Calculated properties

Q: What does r2SCAN give for TiWNiAl5 [P2] (uniaxially strained by +1.5% along [010])?
A: The density of states within about 0.2 eV of the Fermi level is 0.576 states/eV per atom, the energy relative to the unstrained cell is 2.886 meV/atom and the uniaxial stress, positive in tension is 4.232 GPa.

Task: estimate the optPBE-vdW result for PtNi2Ge4 [R-3m].
Answer: volume 16 Å³ per atom

Task: estimate the r2SCAN result for MgCdHg2Se4 [P-1] ((010) plane strained biaxially by +2.4%).
Answer: longest distance from Hg to its first shell of neighbours 2.499 Å and strain normal to the (010) plane -1.772 %

Q: What does PBEsol give for MnAl6Ge2 [P-62m]?
A: The energy of formation is -0.1 eV per atom.

Q: What does HSE06+D3 give for NbS3-I [P-1] ((001) plane strained biaxially by -1.6%)?
A: The computed band gap is 1.1 eV.
In experiments on unstrained NbS3 (P-1), the band gap is 1.0 eV (photoconduction edge).

Q: What does HSE06 give for Ge [P43212] (+3% biaxial strain in the (100) plane)?
A: The computed smallest direct gap is 0.744 eV, the median energy of the optical transitions is 2.760 eV, the energy relative to the unstrained cell is 15.47 meV/atom and the mean in-plane stress, positive in tension is 3.981 GPa.

Task: estimate the r2SCAN+D3(BJ) result for VZrPt2S8 [P3m1] (at 0.5 GPa).
Answer: volume 19 Å³ per atom

Q: What does PBEsol give for TiWCu2Rh2 [Imm2]?
A: The lowest optical phonon at the zone centre (negative if imaginary) is -90.87 cm⁻¹.

Task: estimate the PBEsol result for CoGe2 [Cmce] ((100) plane strained biaxially by +3%).
Answer: volume 15 Å³ per atom

Task: estimate the r2SCAN result for Cd5Se4Te [Immm].
Answer: density 6.920 g/cm³, mean distance to the nearest neighbour 2.828 Å, lattice constant a 4.065 Å, lattice constant b 5.793 Å, lattice constant c 20.49 Å and mean distance from the Cd site to its 6 nearest neighbours 2.891 Å

Task: estimate the r2SCAN result for Nb6AgPd3 [Amm2].
Answer: bulk modulus 179 GPa

Q: What does MACE-MPA-0 (machine-learned potential) give for Ba2LuWO6 [P4/mmm]?
A: The lowest optical phonon at the zone centre (negative if imaginary) is 69.71 cm⁻¹.

Q: What does HSE06 give for HfPt2Ni [I4/mmm]?
A: The computed band gap is 0.0 eV.

Task: estimate the SevenNet-l3i5 (machine-learned potential) result for LaLuAl2O6 [R32].
Answer: volume 11 Å³ per atom

Task: estimate the TASK result for KSrHgSb [P-43m] (remark: doubtful).
Answer: mean electron mass 1.03 electron masses

Q: What does r2SCAN+SOC give for LiHg2InS4 [Pmn21] (remark: doubtful: it includes the strain energy of another functional's geometry)?
A: The energy of formation is -0.7 eV per atom.

Q: What does r2SCAN give for ordered Zn0.25Mg0.75S [P-43m]?
A: The computed smallest direct gap is 3.841 eV.

Task: estimate the HSE06 result for Na2ZnSiTe4 [I-4] (pressure: 2 GPa) (remark: doubtful: it relaxed to a cell whose proportions differ from the given one's by over 8%).
Answer: mean electron mass 0.87 electron masses

Task: estimate the PBEsol result for Li2Pb2Se3 [C2/m].
Answer: hole mass (harmonic mean over directions) 0.537 m_e, shear modulus (Hill average) 15.14 GPa, Young's modulus (Hill average) 37.23 GPa, Poisson's ratio (Hill average) 0.229 and longitudinal speed of sound in a polycrystal 2.599 km/s

Task: estimate the HSE06 result for Cd2Zn4S2TeSe3 [Cm] (uniaxially strained by -1% along [001]).
Answer: lattice constant a 21.40 Å, lattice constant b 4.146 Å, lattice constant c 7.074 Å, density 5.119 g/cm³, mean distance to the nearest neighbour 2.446 Å and shortest distance from Se to its first shell of neighbours 2.453 Å

Q: What does r2SCAN give for InAl2Ga2Sb5 [Cc]?
A: The volume is 30 Å³ per atom.

Q: What does SevenNet-0 (machine-learned potential) give for Rh3Co13 [Cmm2]?
A: The energy of formation is 0.0 eV per atom.

Task: estimate the HSE06+D3 result for alpha-O [C2/m] (pressure: 3 GPa).
Answer: lattice constant a 5.447 Å, lattice constant b 3.096 Å, lattice constant c 3.987 Å, density 1.876 g/cm³, mean distance to the nearest neighbour 1.208 Å and shortest distance from O to its first shell of neighbours 1.208 Å
In the lab, O2 (α, C2/m) at ambient pressure shows a density of 1538 kg/m³.

Task: estimate the r2SCAN+rVV10 result for Re2Sn2S7Se [P3m1].
Answer: energy of formation -0.4 eV per atom

Q: What does r2SCAN+rVV10 give for MnFeCo4Ga2 [R-3m] (R-3m order with 50% unlike pairs)?
A: The net moment is 1.3 μB per atom.

Task: estimate the mBEEF result for NaCuPS4 [I-4] (on the lattice of AgCuPS4) (remark: doubtful: a control may not isolate what it is meant to, or may not be quite as described).
Answer: density of states within about 0.2 eV of the Fermi level 0.924 states/eV per atom

Q: What does r2SCAN give for In5GaAlSb7 [R3m]?
A: The volume is 27 Å³ per atom.

Q: What does r2SCAN give for Ta8Si [I4/mmm]?
A: The density is 15.54 g/cm³, the mean distance to the nearest neighbour is 2.795 Å, the lattice constant a is 9.570 Å, the lattice constant c is 3.443 Å and the mean distance from the Si site to its 14 nearest neighbours is 2.979 Å.

Q: What does PBEsol give for NbCo2Ir [Fm-3m]?
A: The computed band gap is 0.0 eV.

Q: What does r2SCAN give for In2Sb2B3N7 [Imm2] (on the lattice of In2Al2B3N7)?
A: The density of states within about 0.4 eV of the Fermi level is 0.095 states/eV per atom.

Task: estimate the PBEsol result for MgYAu2 [P63/mmc].
Answer: bulk modulus 96 GPa

Q: What does MACE-MPA-0 (machine-learned potential) give for Ti2NbGe2 [P4/mbm]?
A: The energy of formation is -0.6 eV per atom.